Simulation summary

## SrCuSb [P63/mmc, No. 194]
DFT (PBEsol) results
remark: without LO-TO splitting
highest phonon wavenumber at q = 0 (without LO–TO splitting): 192 cm⁻¹

## Nb2CN [I4/mmm, No. 139]
PET-OMAD-S (machine-learned potential) results
formation energy per atom: -0.92 eV/atom

## RuCo3Si4 [R3, No. 146], (10-10) in-plane biaxial strain of +3%
DFT (PBEsol) results
net spin moment: 0.11 μB/atom

## K2PdC2 [P-3m1, No. 164], (10-10) in-plane biaxial strain of -2.25%
DFT (PBEsol) results
calculated VBM–CBM gap: 1.20 eV
experimental value: K2PdC2 (P-3m1): optical gap = 2.55 eV (at the absorption edge's inflection point, at an unstated temperature, by diffuse reflectance, on a powder)

## CaCdF4 [P4/mmm, No. 123], +1.6% equibiaxial strain in (100), other strain components zero
GW (G0W0@PBEsol) results
calculated Eg^dir: 6.997 eV

## FeCoSi4 [Fd-3m, No. 227]
r2SCAN meta-GGA results
volume: 12.6 A^3/atom

## Sn2HfNbO6 [P4/mmm, No. 123]
WC results
near-Fermi-level density of states (DOS, window half-width ≈ 0.2 eV): 0.338 states/eV per atom

## CdHgS2 [Cm, No. 8], uniaxially strained by +1% along [100], zero transverse strain
DFT (PBEsol) results
remark: doubtful: the gap is so narrow that the bands may be inverted
effective mass of electrons: 0.03 m0

## cubic NbN
SCAN results
near-Fermi-level density of states (DOS, window half-width ≈ 0.2 eV): 0.468 states/eV per atom

## Nb3Co8Al [R3m, No. 160]
DFT (PBEsol) results
remark: doubtful: it includes the strain energy of another functional's geometry
formation energy per atom: -0.23 eV/atom

## CuInSSe [Pmm2, No. 25]
r2SCAN meta-GGA results
lattice constant a: 4.013 Å
unit-cell parameter b: 4.032 Å
lattice parameter c: 5.645 Å
density: 5.261 g/cm³
mean NN distance: 2.389 Å

## ZrTe2, 2D form
DFT (PBEsol) results
lowest zone-centre optic mode frequency (negative when imaginary): 97.46 cm⁻¹

## InSbAl2As4 [Pm, No. 6]
DFT-LDA results
mean distance between the antimony site and the 4 closest atoms: 2.785 Å

## monoclinic HfO2 [P21/c], -1% biaxial strain in the (010) plane
PET-OMAD-S (machine-learned potential) results
elastic strain energy: 1.516 meV per atom
mean in-plane normal stress in the tension-positive convention: -2.176 GPa

## Cd3TeS2 [Cmc21, No. 36], under uniaxial strain of +1.2% in the [100] direction
r2SCAN meta-GGA results
volume: 28.5 A^3/atom

## spinel MgNi2O4, spin-unpolarized
DFT (PBEsol) results
relative energy E_rel (FM-initialized state taken as zero): 121.6 meV per Ni atom

## CoMoSi4 [Cmmm]
DFT (PBEsol) results
net spin moment: 0.11 μB/atom

## CuBS2 [I-42d]
DFT (PBE) results
effective mass of electrons: 0.45 m0

## SnBi4Te7 [P-3m1], +0.75% biaxial strain in the (0001) plane
rev-vdW-DF2 results
volume: 34.5 A^3/atom

## GaBNP [Pmn21, No. 31]
WC results
calculated VBM–CBM gap: 0.88 eV

## LaPdGa6 [P4/mmm], -1.2% biaxial strain in the (110) plane
DFT (PBE) results
near-Fermi-level density of states (DOS, window half-width ≈ 0.2 eV): 0.313 states/eV per atom
elastic strain energy: 2.159 meV per atom
mean in-plane normal stress in the tension-positive convention: -1.379 GPa

## CdHgTe2 [P3m1], at 4 GPa
HSE06 hybrid DFT results
calculated Eg^dir: 0.676 eV

## Rb2SnI6 [Fm-3m, No. 225]
SevenNet-0 (machine-learned potential) results
volume: 45.4 A^3/atom
experimental value: volume = 43.36 Å³/atom (diffraction)

## Cd5MgTe6 [C2/m]
revTPSS results
remark: doubtful: it includes the strain energy of another functional's geometry
formation energy per atom: -0.36 eV/atom